Computed values

* defect chalcopyrite CdGa2S4 (I-4), at 3 GPa: DFT-PBEsol bulk modulus 54 GPa
* NaCl-type ScAs: PET-OMAD-S (machine-learned potential) bulk modulus 89 GPa
* tetragonal ordered Ta₀.₅Nb₀.₅C (P4/mmm): DFT-PBE volume 11.3 Å³ per atom
* CaF2 (Fm-3m), -3% biaxial strain in the (001) plane: PBE+D3(BJ) volume 13.1 Å³ per atom; vs measured: unstrained CaF2 (Fm-3m): volume 13.58 Å³/atom (diffraction)
* cubic LaAg (Pm3̄m), on the lattice of ScAg: DFT-PBEsol mean distance to the nearest neighbour 2.929 Å, mean distance from the La site to its 8 nearest neighbours 2.929 Å
* tetragonal ordered Cd₀.₅Zn₀.₅Se (P4̄m2), at 4 GPa: DFT-PBEsol change in volume -5.789 %
* rhombohedral ordered Mg₀.₅Zn₀.₅O (R3m), +0.75% biaxial strain in the (0001) plane: PET-MAD-S 1.6 (machine-learned potential) energy relative to the unstrained cell 1.203 meV/atom, mean in-plane stress, positive in tension 2.058 GPa
* cubic CaSiF₆ (Fm3̄m): DFT-PBEsol mean electronic relative permittivity 1.849, long-wavelength refractive index (mean over directions) 1.360, birefringence (extraordinary less ordinary index) 0.000
* cubic BAs, +1% biaxial strain in the (001) plane: PET-OMat-S (machine-learned potential) energy relative to the unstrained cell 2.270 meV/atom, mean in-plane stress, positive in tension 2.668 GPa
* ScAlN2 (P3m1): PET-OMAD-S (machine-learned potential) elastic constant C44 69.49 GPa, Poisson's ratio (Hill average) 0.320, longitudinal speed of sound in a polycrystal 8.566 km/s, transverse speed of sound in a polycrystal 4.403 km/s, elastic Debye temperature 636.8 K
* rock-salt HfC (Fm3̄m): DFT-PBEsol density of states within about 0.2 eV of the Fermi level 0.143 states/eV per atom, shear modulus (Hill average) 193.4 GPa, Young's modulus (Hill average) 463.0 GPa, elastic constant C11 552.4 GPa, elastic constant C12 105.6 GPa, elastic constant C44 175.7 GPa; vs measured: shear modulus 193 GPa (B1 NaCl), Young's modulus 430 GPa, C11 500 GPa (B1 NaCl, 298 K), C12 114 GPa (B1 NaCl, 298 K), C44 180 GPa (B1 NaCl, 298 K)
* tetragonal ordered In₀.₅Al₀.₅P (P4̄m2): GW (G0W0@PBEsol) computed band gap 2.15 eV; vs measured: In0.5Al0.5P (alloy, F-43m): smallest direct gap 2.61 eV (film, 6e+17 carriers per cm³, p-type cladding layer in laser structure, photoreflectance)